compound & space group & case & expt. & method & remark & result \\
\hline
Cu8Ti15NbO40 & P1 & - & - & HSE06 hybrid DFT & - & average volume per atom 10.7 Å³/atom \\
Ag2MgGaF7 & Imma & - & - & r2SCAN meta-GGA & - & bulk modulus B_0 83 GPa \\
LaPt5Sn3 & Cmcm & - & - & r2SCAN meta-GGA & - & magnetic moment per atom 0.00 μB per atom \\
SrGa2Br6 & P4_2/m & - & - & r2SCAN meta-GGA & - & enthalpy of formation -1.42 eV per atom \\
LaSiO3F & P-62c & - & - & r2SCAN meta-GGA & - & volumetric mass density 4.93 g cm⁻³; energy relative to competing phases -5 meV per atom; cohesive energy 6.64 eV per atom \\
C5H9ON & P2_1/c & - & - & HSE06 hybrid DFT & - & theoretical minimum vertical gap between the valence and conduction bands 6.13 eV \\
Zr3Ir2Zn & Pmma & - & - & r2SCAN meta-GGA & - & enthalpy of formation -0.72 eV per atom \\
Cs24Pr8InSb15O48 & P3m1 & - & - & r2SCAN meta-GGA & - & enthalpy of formation -2.08 eV per atom \\
Ag2MgGeS4 & Pc & - & - & r2SCAN meta-GGA & - & average volume per atom 22.4 Å³/atom \\
(110) KAlSi3O8 surface & P-1 & - & - & r2SCAN meta-GGA & - & surface energy 1.11 J/m² \\
SrCaMgTeO6 & Pc & - & - & r²SCAN+U, scaled to measurement & - & r2SCAN+U-derived photon energy of Mn(II) emission 1.97 eV \\
ScHf2N3 & P-3m1 & - & - & r2SCAN meta-GGA & - & volumetric mass density 10.68 g cm⁻³; cohesive energy 7.22 eV per atom; total DOS at the Fermi energy 0.242 per eV per atom \\
L12 CrPt3 & - & - & - & r2SCAN meta-GGA & - & volumetric mass density 17.85 g cm⁻³; cohesive energy 5.47 eV per atom; total DOS at the Fermi energy 1.25 per eV per atom \\
AgCu2SbSe4 & I-42m & - & - & HSE06 hybrid DFT & - & theoretical minimum vertical gap between the valence and conduction bands 0.28 eV; theoretical E_g^SOC 0.21 eV \\
Nd3NS3 & Pnma & start: r²SCAN & - & G0W0@r²SCAN & 4f levels left out & minimum direct band gap E_g (G0W0 on r2SCAN) 2.46 eV; r2SCAN-based G0W0 direct–fundamental gap difference 0.00 eV \\
CaTe3O8 & C2/c & - & volume = 13.37 Å³/atom (diffraction) & r2SCAN meta-GGA & - & average volume per atom 13.5 Å³/atom \\
TiS3 & P2_1/m & - & band gap = 1.3 eV & QSGW & - & lowest direct quasiparticle bandgap at the QSGW level 1.24 eV \\
Nb2PdIn & Pmma & - & - & r2SCAN meta-GGA & - & bulk modulus B_0 153 GPa \\
(112) Ni6AlGe surface & P4/mmm & - & - & r2SCAN meta-GGA & - & electron work function 4.82 eV \\
LaMg6Sn2 & C2/m & hydrogen interstitial (H_i) & - & r2SCAN meta-GGA & - & binding energy for single-H insertion 0.09 eV; ΔV_rel(H_i) 7.0 Å^3; M_tot(host cell + one H atom) − M_tot(host cell) 0.00 μB \\
S4N2 & P42nm & - & - & HSE06 hybrid DFT & - & theoretical minimum vertical gap between the valence and conduction bands 2.29 eV \\
MgPd2Ag & I4/mmm & - & - & r2SCAN meta-GGA & - & average volume per atom 15.8 Å³/atom \\
MgZn23Ga24O24N24 & Cm & - & - & r2SCAN meta-GGA & - & volumetric mass density 5.80 g cm⁻³; energy relative to competing phases 84 meV per atom; cohesive energy 4.09 eV per atom \\
TaNb2C3 & C2/m & dilute limit of N doping & - & r2SCAN meta-GGA & - & enthalpy of solution of N substituting for C -1.09 eV; heat of solution of nitrogen on the carbon sublattice at the solubility limit 0.29 eV; ΔV per N-for-C substitution -0.7 Å^3 \\
Ti8Ru7Al15 & Imm2 & spin polarisation off & - & r2SCAN meta-GGA & - & volumetric mass density 5.51 g cm⁻³; cohesive energy 5.18 eV per atom; total DOS at the Fermi energy 0.579 per eV per atom \\
Ca3InN3 & P6_3/m & neutral nitrogen vacancy (VN) & - & r2SCAN meta-GGA & unsure & change in net spin moment caused by a single vacancy 0.00 μB \\
Pt5Cu2Sn & Pbam & - & - & r2SCAN meta-GGA & - & magnetic moment per atom 0.00 μB per atom \\
Mg3TeO6 & R-3 & - & - & the study of doping limits (r²SCAN, against HSE06's band edges) & - & E_C − E_F at the n-type doping limit 0.55 eV \\
AgSn7Ge16O48 & C2 & - & - & r2SCAN meta-GGA & - & enthalpy of formation -1.66 eV per atom \\
Nb4WSe10 & Cmcm & - & - & r²SCAN+rVV10 & - & theoretical bandgap 0.00 eV \\
delafossite AgScO2 & - & - & - & r2SCAN meta-GGA & - & average volume per atom 13.8 Å³/atom \\
Rh6ZnIn5 & Cmmm & - & - & r2SCAN meta-GGA & - & average volume per atom 15.9 Å³/atom \\